Simulation summary

TaSi2C3 [Cm], neutral silicon self-interstitial, 36 atoms/cell
functional: DFT-r2SCAN
largest shift of a host atom: 1.206 Å

NaLuO2 [R-3m], (10-10) surface, 9.5 Å film
functional: DFT-r2SCAN
electron affinity: 2.26 eV

BaSiO3 [P2_12_12_1], substitutional tin impurity at the silicon site, substituted fraction x = 1/8
functional: DFT-PBEsol
substitution energy: 5.02 eV

Fe2Pt2PdNi3 [P4mm], neutral Ni-on-Pt antisite, 32-atom cell
functional: DFT-PBEsol
density of states within about 0.4 eV of the Fermi level: 0.969 states/eV per atom
spin polarisation near the Fermi level: -56.78 %
net spin moment of the cell: 36.99 μB
largest spin moment on one atom: 3.137 μB

Ti2Pd, (101) film, about 12 Å thick
functional: DFT-HSE06
density of states within about 0.2 eV of the Fermi level: 0.633 states/eV per atom

LuVO4 [P2/c]
functional: DFT-PBEsol
calculated smallest direct gap: 1.953 eV
measured: LuVO4 (I41/amd): band gap = 3.79 eV (normal-incidence reflectance maximum)

Pt2Cu [Cmcm], (0 0 1) face, film thickness 7.7 Å
functional: r²SCAN+SOC
work function: 5.30 eV

Mn2FeGeN [I4/mcm]
functional: DFT-r2SCAN
remark: doubtful: a missing or small moment may come from starting with too little spin, or none
volume: 10.2 Å³/atom